[r2SCAN, from the optical spectrum] intermetallic Zr5In4Al (space group P4/mmm): intraband plasma energy ħω_p = 4.48 eV
[r2SCAN, from the optical spectrum] silver tin antimonide (AgSn2Sb3) (space group P-3m1): intraband plasma energy ħω_p = 7.17 eV
[PBEsol, from the optical spectrum] Cr5SiB2 (space group I4/mcm), wavelength: 350, thickness: 10: intraband plasma energy ħω_p = 3.79 eV
[r2SCAN+rVV10, from the optical spectrum] TiTeS (space group P3m1): intraband plasma energy ħω_p = 1.68 eV
[r2SCAN, from the optical spectrum] cubic perovskite SrVO3: intraband plasma energy ħω_p = 3.26 eV; vs measured: SrVO3 (Pm-3m): plasma energy = 2.42 eV (film, Drude fit to infrared ellipsometry)
[r2SCAN+rVV10, from the optical spectrum] intermetallic Co3Ni13 (space group Im-3m): intraband plasma energy ħω_p = 6.44 eV
[r2SCAN+rVV10, from the optical spectrum] magnesium zirconium oxide (MgZr6O12) (space group R-3): intraband plasma energy ħω_p = 0.90 eV
[r2SCAN, from the optical spectrum] intermetallic CsNa6Hg4 (space group P-6m2): intraband plasma energy ħω_p = 2.26 eV
[r2SCAN, from the optical spectrum] Y4SbSe3 (space group I4/mmm): intraband plasma energy ħω_p = 5.25 eV
[r2SCAN, from the optical spectrum] α-Zr5Si4: intraband plasma energy ħω_p = 2.17 eV
[r2SCAN, from the optical spectrum] Y6C3Te2 (space group C2/m), wavelength: 1550, thickness: 10: intraband plasma energy ħω_p = 2.02 eV
[r2SCAN+rVV10, from the optical spectrum] Hf5Ge3 (space group P63/mcm): intraband plasma energy ħω_p = 3.11 eV
[r2SCAN, from the optical spectrum] Mo3Se4 (space group R-3): intraband plasma energy ħω_p = 0.96 eV
[r2SCAN, from the optical spectrum] Zr2GeAs3 (space group P-4m2): intraband plasma energy ħω_p = 3.96 eV
[r2SCAN, from the optical spectrum] titanium copper oxide (Ti4CuO2) (space group Cmcm), wavelength: 633, thickness: 10: intraband plasma energy ħω_p = 3.06 eV
[PBEsol, from the optical spectrum] yttrium cobalt silicide (Y2CoSi2) (space group C2/m), wavelength: 1064, thickness: 10: intraband plasma energy ħω_p = 2.09 eV
[r2SCAN, from the optical spectrum] intermetallic Pd3Zn5 (space group P4/mmm): intraband plasma energy ħω_p = 6.57 eV
[r2SCAN, from the optical spectrum] intermetallic ThCu2Sn2 (space group P4/nmm): intraband plasma energy ħω_p = 3.12 eV
[r2SCAN, from the optical spectrum] intermetallic Sr3Al8 (space group Immm): intraband plasma energy ħω_p = 3.69 eV
[r2SCAN+rVV10, from the optical spectrum] Sc4GeS2 (space group R-3m): intraband plasma energy ħω_p = 2.29 eV
[PBEsol, from the optical spectrum] Sc3Co2Ge3 (space group Cmcm), wavelength: 633, thickness: 10: intraband plasma energy ħω_p = 2.61 eV
[r2SCAN, from the optical spectrum] Hf2CN (space group R-3m): intraband plasma energy ħω_p = 6.95 eV
[r2SCAN, from the optical spectrum] U3Co2Si7 (space group Cmmm): intraband plasma energy ħω_p = 1.65 eV
[r2SCAN, from the optical spectrum] intermetallic Ta5Mo4Fe (space group P4/mmm): intraband plasma energy ħω_p = 5.50 eV
[PBEsol, from the optical spectrum] intermetallic Ba3Pd2Au3 (space group Cmcm), wavelength: 633, thickness: 10: intraband plasma energy ħω_p = 2.47 eV
[r2SCAN, from the optical spectrum] Zr6Ge2O (space group P4/mnc): intraband plasma energy ħω_p = 2.38 eV
[r2SCAN, from the optical spectrum] zirconium titanium nitride (ZrTi2N) (space group P6_3/mmc): intraband plasma energy ħω_p = 3.44 eV
[r2SCAN, from the optical spectrum] strontium zinc germanide (Sr2Zn3Ge) (space group Pmm2), wavelength: 633, thickness: 10: intraband plasma energy ħω_p = 4.07 eV
[r2SCAN, from the optical spectrum] intermetallic Zr2Ni (space group I4/mmm): intraband plasma energy ħω_p = 3.93 eV
[r2SCAN, from the optical spectrum] titanium nickel phosphide (TiNiP2) (space group Pnma): intraband plasma energy ħω_p = 3.26 eV
[r2SCAN+rVV10, from the optical spectrum] lead germanide (PbGe3) (space group P-4m2), wavelength: 1000, thickness: 10: intraband plasma energy ħω_p = 1.76 eV
[r2SCAN, from the optical spectrum] tantalum silicide (Ta2Si) (space group I4/mcm): intraband plasma energy ħω_p = 3.65 eV